Simulation summary

crystal & symmetry & system & theory & remark & result & measured \\
\hline
Ru(CH$_2$CHCHCH$_2$)(CO)$_3$* → Ru(CH$_2$CHCHCH)(CO)$_3$* + H* on Ru(0001) & - & - & harmonic transition-state theory on r2SCAN+rVV10//rev-vdW-DF2 & the same calculation in rev-vdW-DF2 missed its lab check on barriers & log10 of the forward rate constant in s⁻¹ (200 °C) 11.2; log10 of the forward rate constant in s⁻¹ (300 °C) 11.5; log10 of the forward rate constant in s⁻¹ (400 °C) 11.8; log10 of the backward rate constant in s⁻¹ (300 °C, per site at unit coverages) 7.3; log10 of the reaction probability per collision from the gas (300 °C) 0.0 & - \\
a 2-atom Rh cluster on α-cristobalite SiO2(101) with 4.9 F per nm² & - & lowest form found, unreacted with the surface & HSE06+D3(BJ)//r2SCAN+rVV10 & the same calculation in r2SCAN+rVV10 missed its lab check; rests on an intact structure that is metastable against reacting with the surface; the flat form isn't level & binding energy per atom against free atoms (positive if bound) 1.16 eV & - \\
amorphous InGaZnO_x (In/Ga/Zn molar ratio 10/1/1) & - & O atom (bonded to 3 In; 2.70 Å from the defect) (the higher in shift of 2 such) at an O vacancy (charge 0; the missing O was bonded to 3 In; nearest metals In at 1.8 Å, In at 2.3 Å, In at 2.3 Å, In at 3.1 Å and In at 3.6 Å) & r2SCAN & not checked against measurements; a learned potential made the glass; it may ionize in a larger cell; with the core hole its sign may differ & initial-state O 1s binding-energy shift (relative to its element's mean in the defect-free film) 0.55 eV; initial-state O 1s binding-energy shift (relative to the same atom without the defect) 0.03 eV & - \\
reaction Rh(cyclo[CH2CHCHCHCHCH])(EtCp)* → Rh(EtCp)* + cyclo[CH2CHCHCHCHCH]* on Rh(111) & - & - & harmonic transition-state theory on r2SCAN+rVV10//rev-vdW-DF2 & the same calculation in rev-vdW-DF2 missed its lab check on barriers; an earlier saddle may be higher; the slab's lower magnetic state isn't used & log10 of the forward rate constant in s⁻¹ (200 °C) 5.5; log10 of the forward rate constant in s⁻¹ (300 °C) 6.8; log10 of the forward rate constant in s⁻¹ (400 °C) 7.7; log10 of the backward rate constant in s⁻¹ (300 °C, per site at unit coverages) 2.9 & - \\
gaseous TaF4(AsH3) & - & name: (arsine)tetrafluorotantalum & ωB97M-V//ωB97X-D3(BJ) & not checked against measurements & adiabatic electron affinity (the anion is in loosely held pieces) 1.84 eV & - \\
silicon carbide & P6$_3$mc & Cu_i at the (0001) double Shockley stacking fault (2SSF) of type (6,2), 4H, Zhdanov symbol read toward the Si-face, q = +1, referenced to its lowest-energy site in bulk on the low-energy side of the polar stacking fault & PBEsol on rescaled r2SCAN geometries (VASP) & not checked against measurements; uncertain by about 0.01 eV from the potential step across the fault & site energy (2.2 Å from the fault's middle towards the anion face, beside 4 C) 0.048 eV; site energy (4.7 Å from the fault's middle towards the anion face, beside 4 C) 0.006 eV & - \\
amorphous phase of InGaZnO$_4$ (270 K/ps quench) & - & O atom (bonded to 1 In, 1 Ga and 1 Zn; 2.68 Å from the defect) at an O vacancy holding one H (charge -1; as H on metal; the missing O was bonded to 2 In, 1 Ga and 1 Zn; nearest metals In at 1.9 Å, Ga at 1.9 Å, Zn at 2.0 Å, In at 2.7 Å and Ga at 3.6 Å) & r2SCAN & not checked against measurements; a learned potential made the glass; it may ionize in a larger cell; metals trap two of the electrons, and in HSE06 such forms are almost never as stable as charge +1; without the cell's charged background, about 0.2 eV higher per unit of positive charge; with the core hole its sign may differ & initial-state O 1s binding-energy shift (relative to its element's mean in the defect-free film) -0.25 eV; initial-state O 1s binding-energy shift (relative to the same atom without the defect) -0.22 eV & - \\
aluminum & Fm-3m & surface step with line direction [010] on the (100) plane, obtained from the unreconstructed stepped (501) surface with single-layer steps and 10.0 Å terraces & LDA on rescaled PBEsol geometries & the same calculation in r2SCAN+rVV10 missed its lab check; not converged with the slab's thickness or the k-mesh & step formation energy per period 234 meV; step formation energy per length 58.6 meV/Å & - \\
reaction Ni(acac)* → Ni* + acac* on Ni/Si-terminated NiSi(111) & - & acac: acetylacetonate & rev-vdW-DF2 & this method missed its lab check; the barrier may be far too high, as the path may not begin at the reactant's lowest pose & activation barrier from the adsorbed reactant 0.83 eV & - \\
alpha-Al2O3 & R-3c & As on Al's site & HSE06 & the host's gap may be too narrow & transition level above valence band (+2/0) 3.69 eV; transition level below conduction band (+2/0) 4.42 eV; transition level above valence band (0/-1) 6.05 eV; transition level below conduction band (0/-1) 2.06 eV; transition level above valence band (-1/-2) 6.41 eV; transition level below conduction band (-1/-2) 1.70 eV & - \\
model native oxide of Cu: Cu$_2$O(100), bridging OH coverage 5.6 per nm² & - & bis(ethylcyclopentadienyl)ruthenium adsorbed on a full inhibitor layer of acetylacetone (enol) (bound by Hacac + OH* → C5H7O2* + H2O; 2.8 per nm²), cell footprint 1.43 nm² & transition-state theory on HSE06-D3(BJ)//r2SCAN+rVV10 & not checked against measurements; with estimated vibrations & log10 of the rate constant of molecular desorption in s⁻¹ (150 °C) 11.3; log10 of the rate constant of molecular desorption in s⁻¹ (250 °C) 12.7 & - \\
gas-phase dissociative ionization e⁻ + HfF4(NHMe2) → HfF3(NHMe2)⁺ + F + 2 e⁻ & - & - & r2SCAN-D4//ωB97X-D3(BJ) & not checked against measurements & thermochemical threshold energy at 0 K 12.50 eV & - \\
a 6-atom Pt cluster on bare θ-TaN(0001), ending in Ta & - & unreacted with the surface & r2SCAN+rVV10 & this method missed its lab check; a larger cell may hold a lower, longer shape; the program warned about an electronic state; the slab's magnetism may be an artefact & energy of the heaped or upright form less the flat-lying form 2.54 eV & - \\
hydroxylated anatase TiO$_2$ (001) (4.7 terminal OH nm⁻²) loaded with 3.1 HF nm⁻² & - & simulation cell with a 1.28 nm² cross-section parallel to the surface & HSE06//r2SCAN+rVV10 & - & highest occupied level of the slab (relative to vacuum) -8.45 eV; lowest unoccupied level of the slab (relative to vacuum) -4.66 eV & - \\
GeH(SiH$_3$) + H⁻ channel of DEA to gaseous GeH$_2$(SiH$_3$) & - & - & PBE0-D3(BJ)//ωB97X-D3(BJ) & not checked against measurements & thermochemical threshold energy at 0 K 1.97 eV & - \\
hydroxylated monoclinic HfO2(-111), with 2.3 terminal OH and 2.3 bridging OH per nm² & - & N atom (bonded to N) of intact adsorbed N2O, coverage 0.76 per nm² & PBEsol ΔSCF on r2SCAN+rVV10 geometries & its lab check passed, but had no case like this; less sure, as electrons probably drifted into a level that the hole pulls down & core-level N 1s binding energy (from the vacuum level of the adsorbate-free surface, calibrated to one measured line) 407.07 eV & - \\
diamond cubic silicon & - & V$_{Si}$–C$_{Si}$ complex, charge +1, spin 1/2, about C3v symmetry, nucleus: Si with 4 Si at 2.35 to 2.36 Å, 4.06 Å from the atom with the most spin, mean of 3 alike & HSE06 & sensitive to the k-mesh; the isotropic part lacks core polarization & principal ²⁹Si hyperfine value (smallest in size) 3.58 MHz; principal ²⁹Si hyperfine value (middle in size) 4.69 MHz; principal ²⁹Si hyperfine value (largest in size) 5.13 MHz & - \\
MoSi2 & I4/mmm & free-standing 1.78 nm thick (101) film, 18 atomic layers, both faces Si-terminated and cut 0.99 Å above the next Mo layer, 300 K, current along [010] & PBEsol + non-self-consistent spin-orbit coupling on rescaled r2SCAN geometries & not checked against measurements & ballistic conductance per width 8.13 G₀/nm; ballistic conductance per cross-sectional area 0.355 ×10¹⁵ S/m²; ratio to the bulk's ballistic conductance per area 3.03; ratio to the bulk's conductivity (at the same constant relaxation time) 2.07 & - \\
a free-standing (-101) film of 8 cation layers cut from monoclinic (P21/c) Hf0.5Zr0.5O2 & - & Hf and Zr in alternate planes, with 3 HCl taken up on each face per 35 Å² cell & r2SCAN+rVV10 & not checked against measurements & mean bond length in cation layer 1 (counted from the surface, mean of both faces) 2.240 Å; mean bond length in cation layer 2 (counted from the surface, mean of both faces) 2.126 Å; mean bond length in cation layer 3 (counted from the surface, mean of both faces) 2.129 Å; mean bond length in cation layer 4 (counted from the surface, mean of both faces) 2.131 Å & - \\
BN & F-43m & interstitial Ni, charge +2, 2 unpaired electrons, no free-carrier scattering, 1e20 defects/cm³, 300 K, relaxation-time approximation & HSE06 (partly with r2SCAN force constants) + T-matrix and Boltzmann transport & the same calculation in r2SCAN missed its lab check on dopants that give free carriers; the defect's scattering is probably a little low; leaves out scattering by the defect's spin or reorientation & phonon frequency (below which 50% of the heat is carried) 5.2 THz; phonon mean free path (below which 50% of the heat is carried) 320 nm & - \\
Ag solute at the Cu Σ5(210)[001] STGB (fcc) & - & replacing Cu, 7.0 solute atoms per nm² & r2SCAN + Landauer transport & this method missed its lab check on pure metals' clean boundaries & specific resistance added to the clean boundary's 0.105 fΩ m²; specific resistance 0.247 fΩ m²; mean electron reflection probability 22.3 %; Landauer conductance per area 0.8997 ×10¹⁵ S/m² & - \\
amorphous InGaZnO_x (In/Ga/Zn molar ratio 1/3/6) & - & Zn atom (bonded to 3 O; to 4 O without the defect; 1.81 Å from the defect) at an O vacancy holding one H (charge -1; as H on metal; the missing O was bonded to 1 Ga and 2 Zn; nearest metals Ga at 1.5 Å, Zn at 1.7 Å, Zn at 1.8 Å, Zn at 2.7 Å and Ga at 3.3 Å) & r2SCAN & not checked against measurements; a learned potential made the glass; metals trap two of the electrons, and in HSE06 such forms are almost never as stable as charge +1; without the cell's charged background, about 0.2 eV higher per unit of positive charge; with the core hole its sign may differ & initial-state Zn 1s binding-energy shift (relative to its element's mean in the defect-free film) 0.51 eV; initial-state Zn 1s binding-energy shift (relative to the same atom without the defect) 0.60 eV & - \\
nitrogen incorporated in place of oxygen in an amorphous oxide of In, Ga and Zn in the atomic ratio 3:1:1 & - & in place of an O atom that was bonded to Ga at 1.85 and 1.95 Å and In at 2.16 Å, Fermi level at the bottom of the conduction band, with 1/2 N$_2$ and 1/2 O$_2$ as references & DD-PBE0 & a learned potential made the glass; not checked against measurements, and a related check on crystals missed; a single hole may be bound too weakly; one site in one model & formation energy (charge 0) 4.29 eV & - \\
SiH$_2$Cl* → SiHCl* + H* on Mo(321) & - & - & r2SCAN+rVV10//rev-vdW-DF2 & not checked against measurements & reaction energy (each species adsorbed separately) -0.43 eV & - \\
vanadium disilicide & P6$_2$22 & interstitial H diffusion, ∥ [001] (fastest axis), w/o tunneling & r2SCAN+rVV10 + harmonic transition-state theory on rescaled r2SCAN geometries and vibrations & not checked against measurements & log10 of the diffusivity in m²/s (100 °C) -11.9; log10 of the diffusivity in m²/s (400 °C) -9.4; log10 of the diffusivity in m²/s (800 °C) -8.2; activation energy of diffusion (Arrhenius slope at 400 °C) 0.42 eV; log10 of the diffusion prefactor D0 in m²/s (400 °C) -6.2 & - \\
aqueous cleavage of the Ge-H bond of GeH(GeH3)2-H (a cluster model of germanium) by HF with H3O⁺ & - & 3 additional explicit water molecules, 1 M preassociated etchant, direct pathway without adduct formation & ωB97M-V/SMD//B3LYP-D4 & this method missed its lab check & Gibbs energy of the reactant complex relative to the separated reactants (25 °C) 29.5 kJ/mol; Gibbs energy of the transition state relative to the separated reactants (Ge-F forms, Ge-H breaks and 3 H transfers, 25 °C) 131.8 kJ/mol; Gibbs energy of the product complex relative to the separated reactants (25 °C) 6.8 kJ/mol & - \\
baddeleyite (zirconia) & - & Ge$_{Zr}$ & DD-RSH-CAM & the carriers may be the host's own; a charge may not be stable & transition level above valence band (+2/0) 1.74 eV; transition level below conduction band (+2/0) 4.55 eV & - \\
La$_3$HfSb$_5$ & P6$_3$/mcm & - & r2SCAN & without dispersion, so weakly bound layers or chains may lie too far apart & lattice constant a 9.661 Å; lattice constant c 6.411 Å & a = 9.577 Å (295 K, powder X-ray diffraction) \\
TiN(111), with a full layer of NH in the places of the next N & - & surface N atom (bonded to 3 Ti, and to Ti of the adsorbate; level with the adsorbate-free surface's top heavy atom) beside the adsorbed product of the step N-H* + TiCl4 → N-TiCl3* + HCl, coverage 1.08 per nm² & r2SCAN on r2SCAN+rVV10 geometries & an idealized termination; the product may have lower forms & Bader charge of N (ground state) -1.49 e; Bader charge of N (with the core hole, counting its charge) -1.32 e & - \\
layer of adsorbed N(CH$_3$)$_2$ on aluminum-terminated RuAl (100) & - & 1.07 nm² of surface per periodic cell & RPBE//rev-vdW-DF2 & not checked against measurements & mean formation energy per adsorbate (0.9 per nm², against CH4(g), NH3(g) and H2(g)) 1.80 eV; mean formation energy per adsorbate (1.9 per nm², against CH4(g), NH3(g) and H2(g)) 1.79 eV; mean formation energy per adsorbate (2.8 per nm², against CH4(g), NH3(g) and H2(g)) 1.78 eV; mean formation energy per adsorbate (3.7 per nm², against CH4(g), NH3(g) and H2(g)) 1.96 eV; mean formation energy per adsorbate (4.7 per nm², against CH4(g), NH3(g) and H2(g)) 2.11 eV; mean formation energy per adsorbate (5.6 per nm², against CH4(g), NH3(g) and H2(g)) 2.56 eV & - \\
wurtzite Al0.67Sc0.33N with Mg on 2.08% of the cation sites and O on 2.08% of the anion sites & - & stress-free, one quasi-random Al31Sc16MgN47O cell & LDA & the same calculation in r2SCAN+rVV10 missed its lab check & electromechanical coupling kt² 29.6 % & - \\
CH$_2$CCHC adspecies on the Si-terminated (011) surface of PtSi (cell axes b < a < c) & - & - & rev-vdW-DF2 & - & shortest bond from adsorbate C to surface Si 1.80 Å; shortest bond from adsorbate C to surface Pt 2.23 Å; longest C-C bond length within the adsorbate 1.46 Å; longest C-H bond length within the adsorbate 1.10 Å & - \\